| Crystal | Symmetry | System | Theory | Remark | Result | lab value |
|---|---|---|---|---|---|---|
| MgZn2O3 | #156 | - | r²SCAN | - | heat of formation -2.08 eV per atom | - |
| TaZr2W4Al | #123 | constrained to the TaNb2W4Al lattice | r²SCAN | - | density of states within about 0.2 eV of the Fermi energy 0.919 states/eV per atom | - |
| ordered W0.5Mo0.5 | #65 | +1% (001) biaxial strain | LDA | - | strain energy 4.380 meV per atom; average in-plane normal stress (+ tensile, − compressive) 4.700 GPa | - |
| K2TeCl6 | P21/c | - | LDA | - | theoretical VBM–CBM gap 2.65 eV | - |
| AgInAsCl | #24 | +2% (001) biaxial strain | PET-OMat-S (machine-learned potential) | - | strain energy 3.285 meV per atom; average in-plane normal stress (+ tensile, − compressive) 0.897 GPa | - |
| ordered Ga0.75Al0.25As | #38 | shear strain of +6.75% between the [100] and [010] directions | GW (G0W0@PBE) | - | theoretical minimum vertical band gap 1.213 eV | Ga0.75Al0.25As (alloy, F-43m): band gap = 1.81 eV (film, 300 K, direct, reflectivity) |
| VCrH | #8 | +1.5% (001) biaxial strain | PBE | - | lattice parameter along the a axis 4.399 Å; unit-cell edge length b 2.922 Å; unit-cell edge length c 4.313 Å; volumetric mass density 6.277 g/cc; ⟨dNN⟩ 1.775 Å; shortest Cr–neighbor distance in the first coordination shell 1.749 Å | - |
| L12 NiAu3 | - | - | EAM (force field) | - | volume 15.6 Å3/atom | - |
| PdPtF6 | R-3 | - | PBEsol | - | density of states within about 0.2 eV of the Fermi energy 1.198 states/eV per atom | - |
| Pb2Zr2N3F3 | #47 | at a pressure of 10 GPa | PBE | - | lattice parameter along the a axis 4.004 Å; unit-cell edge length b 4.168 Å; unit-cell edge length c 8.581 Å; volumetric mass density 8.069 g/cc; ⟨dNN⟩ 2.230 Å; shortest F–neighbor distance in the first coordination shell 2.074 Å | - |
| trigonal Mg3Bi2 | - | - | SevenNet-0 (machine-learned potential) | - | bulk modulus 29 GPa | bulk modulus = 37 GPa (trigonal CaAl2Si2-type, 300 K, equation of state fit to powder XRD) |
| ordered Sr0.5Ca0.5PbS3 | #121 | - | revTPSS | doubtful: it includes the strain energy of another functional's geometry | heat of formation -0.86 eV per atom | - |
| TaBGe2 | #156 | - | PBEsol | - | heat of formation 0.28 eV per atom | - |
| ordered Hf0.5Zr0.5Si2 | #22 | - | PET-OMat-S (machine-learned potential) | - | lowest optical-branch frequency at the BZ center (negative for an imaginary mode) 128.7 cm-1 | - |
| Hf3ZrN2 | Imma | - | r²SCAN | doubtful: it includes the strain energy of another functional's geometry | heat of formation -1.36 eV per atom | - |
| ordered InP0.875As0.125 | #8 | - | PBE | - | volume 26.8 Å3/atom | - |